{"formula": "KRbTl2O2", "sg": "Cm, no. 8", "xc": "PBEsol", "volume [Å³/atom]": 24.1}
{"formula": "Fe2C", "sg": "I4/mcm", "xc": "HSE06", "remark": "doubtful", "volume [Å³/atom]": 9.5}
{"formula": "Ge5SSeTe3", "sg": "Cm, no. 8", "xc": "HSE06", "volume [Å³/atom]": 25.5}
{"formula": "Rb2ZrCl2Br4", "sg": "C2/m, no. 12", "case": "+1% [010] uniaxial strain", "xc": "PBEsol", "volume [Å³/atom]": 31.7}
{"formula": "HfZrVN2", "sg": "R3m, no. 160", "xc": "LDA", "volume [Å³/atom]": 12.1}
{"formula": "RbTlBa2Br6", "sg": "R3, no. 146", "xc": "PBEsol", "volume [Å³/atom]": 42.2}
{"formula": "rhombohedral Ba2BiSbO6", "xc": "HISS", "volume [Å³/atom]": 15.4, "expt.": "volume = 15.66 Å³/atom (diffraction)"}
{"formula": "Mg3ZnSe2Te2", "sg": "R3m, no. 160", "xc": "HSE06", "volume [Å³/atom]": 28.8}
{"formula": "CdZn3S2Se2", "sg": "Pm, no. 6", "xc": "HISS", "volume [Å³/atom]": 22.4}
{"formula": "Mo2GaC", "sg": "P-6m2", "xc": "PET-OMAD-S (machine-learned potential)", "volume [Å³/atom]": 12.8}
{"formula": "InGa3N4", "sg": "P-4m2, no. 115", "xc": "GFN1-xTB (tight binding)", "volume [Å³/atom]": 13.9}
{"formula": "PdInAu2Sn2", "sg": "R3m, no. 160", "xc": "r²SCAN", "volume [Å³/atom]": 22.5}
{"formula": "Ag2Rh5", "sg": "I4/mmm, no. 139", "case": "+3% [001] uniaxial strain", "xc": "HSE06", "volume [Å³/atom]": 14.8}
{"formula": "Pd4AuSn", "sg": "C2/m, no. 12", "case": "+1.5% [001] uniaxial strain", "xc": "PBEsol", "volume [Å³/atom]": 15.8}
{"formula": "Cd3Zn3S2Te4", "sg": "Cm, no. 8", "case": "(001) in-plane biaxial strain of +1%", "xc": "HSE06", "volume [Å³/atom]": 29.1}
{"formula": "Ga2TeS", "sg": "P63mc, no. 186", "case": "(0001) in-plane biaxial strain of +1.6%", "xc": "r2SCAN+D4", "volume [Å³/atom]": 26.6}
{"formula": "LaCuS2", "sg": "R-3m, no. 166", "xc": "PBEsol", "volume [Å³/atom]": 28.7, "expt.": "LaCuS2 (P21/c): volume = 20.70 Å³/atom (diffraction)"}
{"formula": "vanadium", "sg": "Pm-3n, no. 223", "xc": "r²SCAN", "volume [Å³/atom]": 13.5, "expt.": "V (Im-3m): volume = 13.85 Å³/atom (diffraction)"}
{"formula": "CdHg5Se3Te3", "sg": "P3m1, no. 156", "xc": "Stillinger-Weber (force field)", "volume [Å³/atom]": 30.9}
{"formula": "V3Al", "sg": "P4/mmm, no. 123", "case": "(100) in-plane biaxial strain of -0.8%", "xc": "MACE-MPA-0 (machine-learned potential)", "volume [Å³/atom]": 13.7}
{"formula": "NaSr2NSe", "sg": "P4/mmm", "xc": "vdW-DF3-opt1", "volume [Å³/atom]": 23.4}
{"formula": "half-Heusler TaFeSb", "xc": "r2SCAN+rVV10", "volume [Å³/atom]": 17.2}
{"formula": "Ga4As3Sb", "sg": "I-42m, no. 121", "xc": "PET-OMat-S (machine-learned potential)", "volume [Å³/atom]": 25.3}
{"formula": "magnesium metasilicate", "sg": "R32, no. 155", "case": "external pressure of 6 GPa", "xc": "rigid-ion Morse (force field)", "volume [Å³/atom]": 8.9, "expt.": "MgSiO3 (Pbca) at ambient pressure: volume = 10.42 Å³/atom (diffraction)"}